DFT results

## chalcopyrite P₂SnZn (I4̄2d), (110) biaxial strain, ε∥ = +3%, ε⊥ = 0
HSE06 hybrid DFT results
calculated minimum direct band gap: 1.250 eV
E_strained − E_unstrained: 21.07 meV atom⁻¹
average in-plane stress (σxx + σyy)/2 (tensile > 0): 4.730 GPa
lab value: unstrained P2SnZn (chalcopyrite, I-42d): band gap = 1.45 eV

## MgSnBr6 (R-3)
DD-PBE0 results
calculated minimum direct band gap: 2.626 eV

## C₄HfSi₂Ti (P3m1)
HSE06 hybrid DFT results
calculated minimum direct band gap: 1.813 eV
median energy of optical excitations: 4.925 eV

## CsHMoO₉Sb₂ (P2₁/c)
HSE06 hybrid DFT results
remark: doubtful: the cell isn't fully relaxed
calculated minimum direct band gap: 4.072 eV
Hill shear modulus: 15.62 GPa
Young's modulus E in the Hill approximation: 40.23 GPa
ν (Hill average): 0.288
speed of sound (longitudinal, polycrystalline): 3.443 km s⁻¹
polycrystalline shear wave velocity: 1.879 km s⁻¹

## SrZn2F6 (C2/m)
HSE06 hybrid DFT results
calculated minimum direct band gap: 7.197 eV

## cyclododecasulfur (S), (010) biaxial strain, ε∥ = +2.4%, ε⊥ = 0
evGW0@r2SCAN results
calculated minimum direct band gap: 4.142 eV

## N₈Si₅Sn (I4̄), with the lattice vectors of GeSi₅N₈
DD-RSH-CAM results
calculated minimum direct band gap: 6.164 eV

## CdHg2S2Se (R3m)
r2SCAN meta-GGA results
remark: doubtful: the gap is so narrow that the bands may be crossed or inverted
calculated minimum direct band gap: 0.050 eV

## Cl₆SnZn (R3̄), ε_biax = +1.5% in the (0001) plane
TASK results
calculated minimum direct band gap: 3.014 eV

## Cd₃Te₅Zn₂ (Cm), (100) biaxial strain, ε∥ = +1.6%, ε⊥ = 0
HSE06 hybrid DFT results
remark: doubtful: the k-mesh, or the interpolation on it, may be too coarse
calculated minimum direct band gap: 1.564 eV
lab value: Zn0.40Cd0.60Te (alloy, F-43m): band gap = 1.84 eV (film, 4.5 K, exciton photoluminescence plus binding energy)

## C₁₂H₈O₄S₄ (C222₁), ε_biax = -2.4% in the (001) plane
r2SCAN+D3(BJ) results
calculated minimum direct band gap: 1.672 eV

## SrTaAsO6 (P312)
DD-r2SCANH results
calculated minimum direct band gap: 5.633 eV

## C₂H₄N₂Te₂ (P2₁/c)
DD-RSH-CAM+SOC results
calculated minimum direct band gap: 2.480 eV

## Br₃CsSn (P4/mbm), ε_biax = +3% in the (001) plane
revTPSS results
calculated minimum direct band gap: 0.817 eV

## Bi₆GeTe₁₀ (R3̄m), ε_biax = -2.4% in the (0001) plane
HSE06+D3(BJ) results
calculated minimum direct band gap: 1.149 eV

## vysotskite (PdS) (P42/m), +2.4% uniaxial strain along [100]
r2SCAN0 results
calculated minimum direct band gap: 1.925 eV
lab value: PdS (P42/m): band gap = 1.6 eV (approximate, n-type)

## Te4As3PO2 (Cm)
MN12-SX results
calculated minimum direct band gap: 0.880 eV

## C₁₀F₈ (P2₁/c)
HSE06+D3 results
calculated minimum direct band gap: 4.078 eV

## H₆RhY (R3̄m)
TPSS results
calculated minimum direct band gap: 2.203 eV

## B1 NY
QSGW results
calculated minimum direct band gap: 1.849 eV
lab value: smallest direct gap = 1.45 eV (powder, optical absorption edge)

## NaCaLaBr6 (P3), on the lattice of NaPbLaBr6
HSE06 hybrid DFT results
calculated minimum direct band gap: 5.169 eV

## Na₄NiPtSe₄ (Cm)
GW (G0W0@r2SCAN) results
calculated minimum direct band gap: 1.773 eV

## GeInP (P3m1)
OFR2 results
remark: doubtful: the gap is so narrow that the bands may be crossed or inverted
calculated minimum direct band gap: 0.127 eV

## RbZnCdBO3Cl2 (R3), at 0.5 GPa
TM results
calculated minimum direct band gap: 3.610 eV

## Hg₂S₆SnZn₃ (P1), uniaxial strain ∥ [100]: -1.2%
DFT-LDA results
calculated minimum direct band gap: 1.276 eV

## dolomite-type MgCdC2O6 (R-3)
B1WC results
calculated minimum direct band gap: 6.147 eV

## F₂O₆P₂Ti (P3̄)
vdW-DF-C09 results
calculated minimum direct band gap: 3.235 eV

## beta-BeO
GW (G0W0@PBE) results
calculated minimum direct band gap: 9.999 eV
lab value: BeO (P63mc): band gap = 10.6 eV

## In₇P₆Sb (Cm)
evGW0@r2SCAN results
calculated minimum direct band gap: 0.826 eV

## CsHMoN₂O₉ (P2₁/c)
DD-r2SCANH+SOC results
calculated minimum direct band gap: 7.775 eV

## CdHg₄S₂Se₄Zn (Cm), ε_biax = +1.5% in the (100) plane
HSE06 hybrid DFT results
calculated minimum direct band gap: 0.598 eV

## chalcopyrite AgGaSe2 (I-42d), at 2 GPa
HSE06 hybrid DFT results
calculated minimum direct band gap: 1.511 eV
lab value: AgGaSe2 (I-42d) at ambient pressure: band gap = 1.7 eV (optical absorption edge)